tetragonal Nb2MoAu [P4/mmm] was studied in r2SCAN, where its density of states within about 0.2 eV of the Fermi level equals 0.839 states/eV per atom, its mean Fermi velocity equals 3.789 10⁵ m/s, its Drude plasma energy (mean over directions) equals 5.047 eV, its Drude plasma energy (in the basal plane) equals 4.929 eV, its Drude plasma energy (along c) equals 5.276 eV and its resistivity times mean free path, ρλ (mean over directions) equals 9.045 10⁻¹⁶ Ω m².
Within CAM-B3LYP, monoclinic InAl4As2Sb3 [Cm] (uniaxial [010] strain of -2%) is found to have a calculated smallest direct gap of 4.319 eV.
Within PBEsol+DMFT, tetragonal CaCo2SiSb [I4mm] (+2.4% biaxial strain in (001), no Poisson relaxation) is found to have a largest lasting moment of a d shell in the paramagnet of 0.248 μB, a largest instantaneous moment of a d shell of 1.388 μB and a mass enhancement of the quasiparticles of 1.445.
Within PBEsol, hexagonal Nb3AlC2 [P6_3/mmc] is found to have a phonon-limited resistivity at 300 K of 44 μΩ cm.
Measurements on Cd2GeO4 (Pnma) find a volume of 13.54 Å³/atom (diffraction). monoclinic Cd2GeO4 [C2/m] was studied in HSE06, where its volume equals 12 Å³/atom.
Within r²SCAN+D3(BJ), ZrTiSnS6 [P3m1] (-2% uniaxial strain along [11-20]) is found to have a calculated smallest direct gap of 0.701 eV.
Within r2SCAN, orthorhombic Zr2Ta2CoIrSi4 [C222] is found to have a lowest optical phonon at the zone centre (negative if imaginary) of 52.17 cm⁻¹.
Within rVV10, trigonal ZrNb2ReS8 [P3m1] (-0.8% (0001) biaxial strain) is found to have a calculated band gap of 0.0 eV.
Within PET-MAD-S 1.6 (machine-learned potential), orthorhombic Mg3Sc6Hf2Ti [Cmmm] is found to have a shear modulus (Hill average) of 26.75 GPa, a Young's modulus (Hill average) of 69.00 GPa, a highest zone-centre vibration of the computed cell of 224.1 cm⁻¹, an energy of mixing from MgSc2Hf and MgSc2Ti in the P4/mmm structure of 5.604 meV/atom, a Poisson's ratio (Hill average) of 0.290 and a longitudinal speed of sound in a polycrystal of 4.500 km/s.
Within PBEsol, TiMo5Al2C4 [P3m1] is found to have a formation energy of -0.2 eV/atom.
rhombohedral HfZrNbN2 [R3m] was studied in r2SCAN, where its formation energy equals -1.5 eV/atom.
Measurements on MnPt (P4/mmm) find a volume of 13.79 Å³/atom (diffraction). Within r2SCAN, orthorhombic MnPt [Pmma] is found to have a volume of 15 Å³/atom.
hexagonal NbCu [P6_3/mmc] was studied in HISS, where its bulk modulus equals 166 GPa.
tetragonal Ba2Ca2InGa3Al4 [I4mm] was studied in PBEsol, where its elastic constant C33 equals 44.60 GPa, its elastic constant C44 equals 24.04 GPa, its Poisson's ratio (Hill average) equals 0.232, its longitudinal speed of sound in a polycrystal equals 3.985 km/s, its transverse speed of sound in a polycrystal equals 2.355 km/s and its elastic Debye temperature equals 264.3 K.
Within PBEsol, Ba2AuBi [Fm-3m] is found to have a lowest optical phonon at the zone centre (negative if imaginary) of 32.52 cm⁻¹.
Within PBEsol, monoclinic Sr6As3ICl2 [C2/m] is found to have a hole mass (harmonic mean over directions) of 0.567 m_e, a shear modulus (Hill average) of 17.92 GPa, a Young's modulus (Hill average) of 44.82 GPa, a highest zone-centre vibration of the computed cell of 180.1 cm⁻¹, an energy of mixing from Sr2AsCl and Sr2AsI in the R-3m structure of 14.58 meV/atom and a Poisson's ratio (Hill average) of 0.251.
trigonal InGeTe3 [P-31m] was studied in rVV10 (remark: without LO-TO splitting), where its highest zone-center phonon frequency equals 212 cm-1.
Within PBEsol, trigonal RbAg3Te2 [P-3m1] (-0.8% (0001) biaxial strain) is found to have an energy relative to the unstrained cell of 0.377 meV/atom and a mean in-plane stress, positive in tension of -0.222 GPa.
2H-WSe2 (strained +3.6% in shear between [11-20] and [1-100]) was studied in LDA, where its lowest optical phonon at the zone centre (negative if imaginary) equals 24.29 cm⁻¹.
Within HSE06, orthorhombic ZrCuGaAl [Pmmm] is found to have a calculated band gap of 0.0 eV.
orthorhombic Sr2Mg3O5 [Immm] (uniaxial [001] strain of -0.8%) was studied in SevenNet-l3i5+D3(BJ) (machine-learned potential), where its volume equals 13 Å³/atom.
Within PBEsol+DMFT, tetragonal V2MnIr3 [P4/mmm] is found to have a largest lasting moment of a d shell in the paramagnet of 3.422 μB and a largest instantaneous moment of a d shell of 3.612 μB.
Within r2SCAN, monoclinic SrNiSi2 [C2/m] is found to have a calculated band gap of 0.0 eV.
tetragonal SnSi3 [P-4m2] (at a pressure of 1 GPa) was studied in PBEsol+SOC, where its volume equals 23 Å³/atom.